formula  symmetry  case  theory  remark  result  expt.
Cu3Au-type Rh₃Hf  -  -  BLYP  doubtful: it includes the strain energy of another functional's geometry  E_f -0.67 eV atom⁻¹  -
Ni-Cu compound NiCu₃  P6̄m2  -  RPBE  -  E_f 0.02 eV atom⁻¹  -
B1 CsF  -  -  revTPSS  -  ν_VRH 0.273; longitudinal sound velocity v_l (polycrystalline) 2.634 km/s; aggregate shear-wave velocity V_S 1.471 km/s; Debye temperature (elastic) 160.6 K  Poisson's ratio = 0.323 (NaCl structure, polycrystal, 298 K, Voigt-Reuss-Hill average of single-crystal constants, from single-crystal elastic constants), Debye temperature = 245 K
K5Na3S4  P-43m  -  PBEsol  -  E_f -1.03 eV atom⁻¹  -
ordered Ga₀.₅Al₀.₅P  P3m1  -  PBEsol  -  hole conductivity effective mass (directional harmonic mean) 0.320 mₑ; G_VRH 47.92 GPa; aggregate Young's modulus Y (VRH) 121.3 GPa; C11 156.7 GPa; C12 57.74 GPa  -
cesium rubidium chloride Cs₂RbCl₃  P3̄m1  -  PBEsol  -  G_VRH 10.58 GPa; aggregate Young's modulus Y (VRH) 26.79 GPa; maximum zone-centre phonon frequency ω_max of the modelled cell 121.6 cm-1; E_mix (ref. CsCl and RbCl, both Pm3̄m) 6.889 meV atom⁻¹; ν_VRH 0.266; longitudinal sound velocity v_l (polycrystalline) 2.916 km/s  -
TiSiC₂  P4̄m2  -3% biaxial strain in the (110) plane  PBEsol  -  cell parameter a 3.178 Å; c lattice constant 8.951 Å; density 3.679 g/cm³; ⟨d_NN⟩ 1.922 Å; minimum first-shell coordination distance d_min of Si 1.883 Å; first-shell Si bond distance (max.) 1.909 Å  -
3C-SiC  -  +3% biaxial strain in the (110) plane, other dimensions held  PBEsol  -  conduction-band effective mass 0.30 mₑ  unstrained SiC (zincblende, F-43m): electron mass = 0.31 m_e
AlIn₂NP₂  Imm2  -  PBEsol  -  G_VRH 39.04 GPa; aggregate Young's modulus Y (VRH) 102.5 GPa; ν_VRH 0.312; empirical-model Hv 5.895 GPa; longitudinal sound velocity v_l (polycrystalline) 5.514 km/s; aggregate shear-wave velocity V_S 2.880 km/s  -
zircon VLuO₄  -  -  PET-OMAD-S+D3(BJ) (machine-learned potential)  -  volume per atom 12.6 Å³/atom  volume = 12.80 Å³/atom (298 K, diffraction)
GeSi2  I-4m2  -  PBEsol  doubtful  phonon thermal conductivity along the c-axis at 300 K 45.72 W/(m K)  -
2H-AlN  -  -  PBE  -  volume per atom 10.6 Å³/atom  volume = 10.43 Å³/atom (diffraction)